{"compound": "AgBiTe2", "space_group": "R3m", "method": "r²SCAN+rVV10", "computed bandgap [eV]": 0.74, "experiment": "AgBiTe2 (rocksalt (B1), Fm-3m): band gap = 0.3 eV"}
{"compound": "CuNbO3", "space_group": "C2/m", "method": "r²SCANh", "computed bandgap [eV]": 2.00, "experiment": "band gap = 2.0 eV (approximate value)"}
{"compound": "LaI3", "space_group": "P63/m", "method": "DD-r²SCANH with spin-orbit coupling", "computed bandgap [eV]": 3.53, "experiment": "LaI3 (Cmcm): band gap = 3.3 eV"}
{"compound": "LaTiTaO6", "space_group": "P312", "method": "r²SCAN", "computed bandgap [eV]": 3.94}
{"compound": "Li2MnSb", "space_group": "Fm-3m", "method": "GGA-PBE", "computed bandgap [eV]": 0.00}
{"compound": "CdInCl3", "space_group": "Pm-3m", "method": "HSE", "computed bandgap [eV]": 3.09}
{"compound": "Ca2AgSi3", "space_group": "Fmmm", "method": "r²SCAN", "computed bandgap [eV]": 0.00}
{"compound": "Cs2NaP", "space_group": "P63/mmc", "method": "GW (G0W0@r²SCAN)", "computed bandgap [eV]": 1.22}
{"compound": "CsZnCl3", "space_group": "Pm-3m", "method": "evGW0", "computed bandgap [eV]": 3.98}
{"compound": "BaSrScSbO6", "space_group": "I-4", "method": "HSE", "computed bandgap [eV]": 5.62}
{"compound": "CeSnI6", "space_group": "P-31c", "method": "HSE", "computed bandgap [eV]": 0.88}
{"compound": "CoSi(PO4)2", "space_group": "C2", "method": "r²SCAN", "computed bandgap [eV]": 2.43}
{"compound": "MnBe", "space_group": "Pm-3m", "method": "r²SCAN", "computed bandgap [eV]": 0.00}
{"compound": "RbAu3S2", "space_group": "P-3m1", "method": "HSE", "computed bandgap [eV]": 2.60}
{"compound": "LiGeBO4", "space_group": "I-4", "method": "HSE", "computed bandgap [eV]": 6.79}
{"compound": "MgTaO2N", "space_group": "P-1", "method": "HSE", "computed bandgap [eV]": 4.42}
{"compound": "ordered In0.8Ga0.2P", "space_group": "C2", "method": "HSE", "computed bandgap [eV]": 1.54, "experiment": "In0.8Ga0.2P (alloy, F-43m): band gap = 1.54 eV (single crystal, 300 K, direct, absorption)"}
{"compound": "NiCoFe4O8", "space_group": "R3m", "method": "r²SCAN+U", "computed bandgap [eV]": 1.38}
{"compound": "IrTeCl", "space_group": "P3m1", "method": "HSE", "computed bandgap [eV]": 2.18}
{"compound": "IrTeI", "space_group": "P3m1", "method": "HSE", "computed bandgap [eV]": 1.15}
{"compound": "YPdSi", "space_group": "P-6m2", "method": "r²SCAN", "computed bandgap [eV]": 0.00}
{"compound": "AgSH (silver hydrosulfide)", "space_group": "Fdd2", "method": "HSE", "computed bandgap [eV]": 3.02}
{"compound": "CsZnSb", "space_group": "P63/mmc", "method": "DD-RSH-CAM with spin-orbit coupling", "computed bandgap [eV]": 1.02}
{"compound": "Cs2AgSbI6 (cesium silver antimony iodide)", "space_group": "Fm-3m", "method": "HSE", "computed bandgap [eV]": 0.94}
{"compound": "Na4Cr3F12", "space_group": "P42/n", "method": "r²SCAN+U", "computed bandgap [eV]": 2.77}
{"compound": "trigonal strontium digermanide", "method": "HSE", "computed bandgap [eV]": 0.00}
{"compound": "NaGa2AlF6", "space_group": "Fm-3m", "method": "HSE", "computed bandgap [eV]": 5.14}
{"compound": "Rb2TaCl6", "space_group": "I4/mmm", "method": "r²SCAN+rVV10", "computed bandgap [eV]": 0.39}
{"compound": "Ba2O(O2)", "space_group": "P-6m2", "method": "HSE", "computed bandgap [eV]": 2.80}
{"compound": "SrBr2", "space_group": "Pnma", "method": "HSE", "computed bandgap [eV]": 5.64}
{"compound": "Lu2CI2", "space_group": "R-3m", "method": "HSE", "computed bandgap [eV]": 1.08}
{"compound": "Cu2Cr2B2O11", "space_group": "C2/m", "method": "GGA-PBE", "computed bandgap [eV]": 0.45}